Compound  Space group  Case  Functional  Result  expt.
Ba3Ru2Nb2O12  No. 123  -  r²SCAN  V/N 14 A^3/atom  -
CsAgCl3  I4/mmm  no spin  HSEsol  V/N 28 A^3/atom  CsAgCl3 (I4/mmm): volume 28.23 Å³/atom (diffraction)
ScPtGe  No. 62  -  r²SCAN  E_form -1.1 eV per atom  -
CuF6  No. 148  -  r²SCAN  V/N 12 A^3/atom  -
Ba2ScOsO6  Fm-3m  -  PBE  V/N 14 A^3/atom  -
BiInTe3  R3m  -  r2SCAN+rVV10  E_form -0.3 eV per atom  -
Cr3Ir4O14  P42/mnm  -  r2SCAN+U  E_form -1.5 eV per atom  -
RbNa(NO3)2  P-6m2  -  r²SCAN  D_calc 2.51 g cm⁻³; signed distance to the hull of all other phases (positive above) 21 meV per atom  -
LaLuSeS2  No. 62  -  PBE  E_form -2.1 eV per atom  -
RbCaAlF6  No. 74  -  r²SCAN  D_calc 3.29 g cm⁻³; signed distance to the hull of all other phases (positive above) 17 meV per atom; E_coh per atom 5.13 eV per atom  -
Fe9O10  P-1  -  r2SCAN+U  calculated E_g (direct) 1.18 eV  -
Pt2BPS2  No. 4  -  HSE06  calculated E_g (direct) 1.42 eV; D_calc 9.53 g cm⁻³; signed distance to the hull of all other phases (positive above) 157 meV per atom  -